Calculated properties

## zeta′-Au5Sn, +2.4% axial strain in the [0001] direction
PBEsol results
avg. transverse strain ε_T: -0.778 %

## bcc metallic lithium, P = 0.5 GPa
PBE results
near-Fermi-level density of states (DOS, window half-width ≈ 0.2 eV): 0.475 states/eV per atom
mean carrier speed at the Fermi energy: 8.371 10⁵ m/s
intraband plasma frequency ω_p (isotropic average): 6.795 eV
orientationally averaged ρλ figure of merit: 9.223 10⁻¹⁶ Ω m²
measured: Li (Im-3m) at ambient pressure: plasma energy 6.4 eV (Drude fit to optical data)